Simulation summary

[r2SCAN meta-GGA] (11-20) Fe3RhSi4 surface (R3): surface energy = 1.97 J/m²
[r2SCAN meta-GGA] Zr3NbMo4N8 (Pm), (10-1) surface: surface energy = 2.06 J/m²
[r2SCAN+rVV10] Cr2SnTe5 (P3) (remark: the magnetic order is undecided): largest atomic moment = 3.05 μB, magnetisation = 0.09 T, size of the spin polarisation at Fermi level = 16 %, lead of parallel spins over the best other order = -2 meV per magnetic atom
[r2SCAN+U+rVV10] NiSbO(PO4) (P-1): density = 5.13 g/cm³, energy above competing phases = -26 meV/atom
[the RPA on two polymorphs] low-cristobalite gallium phosphate: correction by the RPA to the energy above the start = 0.0 meV per atom, energy above the start by the RPA = 0.0 meV per atom, lowering by the RPA of the energy above the start = 0.0 meV per atom
[r2SCAN+rVV10] CoPtGa2Te6 (R3) (remark: the magnetic order is undecided): largest atomic moment = 0.05 μB, magnetisation = 0.01 T, size of the spin polarisation at Fermi level = 0.00 %, lead of parallel spins over the best other order = -1 meV per magnetic atom
[r2SCAN+rVV10] S4W (P1): calculated band gap = 1.88 eV
[HSE06, with r2SCAN's spin-orbit correction] AlIn4P5 (I-4), light: lamp, lifetime: 1, gap: HSE06, bands: semilocal: calculated band gap in the cell = 1.84 eV; vs experimental value: Al0.2In0.8P (P63mc): band gap 1.8 eV (nanostructure, 300 K, broad cathodoluminescence peak assigned to the shell)